First-principles data

compound; space group; system; method; remark; result; measured
AlAsSe; P21/m; -; HSE06+D3; -; volume 26.9 Å³ per atom; -
ScSiS3; P-31m; -; LDA; -; "C33 44.65 GPa; C44 10.34 GPa; Poisson's ratio ν_H in the Hill approximation 0.247"; -
MgZnSe2; P-6m2; +3% uniaxial strain along [0001], other dimensions held; LDA; -; "strain energy E_s 5.775 meV/atom; uniaxial stress (tension positive) 2.553 GPa"; -
red lead (Pb3O4); Pbam; -; LMBJ; -; calculated minimum vertical band gap 2.357 eV; -
Rb3CoH6; Fm-3m; -; r2SCAN; -; "Poisson's ratio ν_H in the Hill approximation 0.242; isotropic aggregate V_P 3.699 km s⁻¹; polycrystalline transverse sound velocity 2.157 km s⁻¹; θ_D^el 286.7 K"; -
Ca3ZnO; Pm-3m; biaxial ε_∥ = +1%, (110) plane; r2SCAN; -; calculated energy gap 0.00 eV; -
MoRu5; Cmmm; biaxial ε_∥ = -1%, (001) plane; PBEsol; -; "density of states N(E) averaged over approximately E_F ± 0.2 eV 1.070 states/eV per atom; strain energy E_s 4.350 meV/atom; average in-plane stress (σ_xx + σ_yy)/2 (tensile > 0) -4.720 GPa"; -
Pb2Sn6Se7S; Cm; biaxially strained by +2% in the (010) plane, cell otherwise fixed; HSE06; -; calculated minimum vertical band gap 1.157 eV; -
CB4Cl6O; R3m; -; rVV10; doubtful; electron band mass 2.14 m0; -
AlGaN2; P3m1; +1.2% uniaxial strain along [11-20]; MACE-MPA-0+D3(BJ) (machine-learned potential); -; volume 11.0 Å³ per atom; -
ordered W0.75Mo0.25O3; I4mm; -; HSE06; -; "lattice parameter a 7.468 Å; c-axis length 7.990 Å; density ρ 6.257 g/cc; average nearest-neighbour interatomic distance 1.805 Å; smallest first-neighbour distance of oxygen 1.698 Å; longest O bond length in the first coordination shell 1.895 Å"; -
Cd3Y3AgCuZn; P-6; -; SCAN; -; density of states N(E) averaged over approximately E_F ± 0.2 eV 0.674 states/eV per atom; -
ordered Mg0.6Cd0.4S; R3m; -; LAK; doubtful: it includes the strain energy of another functional's geometry; ΔE_f -1.27 eV atom⁻¹; -
Mn4Pd8MgZnBi2; C2/m; -; r2SCAN; -; volume 16.4 Å³ per atom; -
Ge4SSe2Te; R3m; -; r2SCAN-L; -; electron band mass 0.25 m0; -
Hg2Zn2SeTe3; P3m1; in the Pb2Zn2SeTe3 lattice; r2SCAN; -; "average nearest-neighbour interatomic distance 2.650 Å; Hg-site bond length averaged over the 3 nearest neighbours 2.665 Å"; -
ZrNi2Al5; I4/mmm; -; PBEsol; -; calculated energy gap 0.00 eV; -
In2Al2B3N7; Imm2; -; HSE06; -; calculated minimum vertical band gap 2.865 eV; -
KBaHgSb; P-43m; -; TASK; doubtful; electron band mass 1.21 m0; -
Sr2RhCdN; P4/mmm; uniaxial [001] strain of -2%; HSE06; -; calculated energy gap 0.00 eV; -
TiSi3O8; Cmmm; -; PBEsol; -; calculated energy gap 1.71 eV; -
Sc6MoO12; R-3; -; PET-OMAD-S (machine-learned potential); -; "C44 90.50 GPa; Poisson's ratio ν_H in the Hill approximation 0.302; isotropic aggregate V_P 7.887 km s⁻¹; polycrystalline transverse sound velocity 4.199 km s⁻¹; θ_D^el 625.1 K"; -
C6H10Br2HgN2S4; P-1; at 6 GPa; rVV10; -; volume 11.2 Å³ per atom; C6H10Br2HgN2S4 (P-1) at ambient pressure: volume 14.02 Å³/atom (293 K, diffraction)
BaPtIrGe2; I-4m2; -; r2SCAN; -; volume 22.0 Å³ per atom; -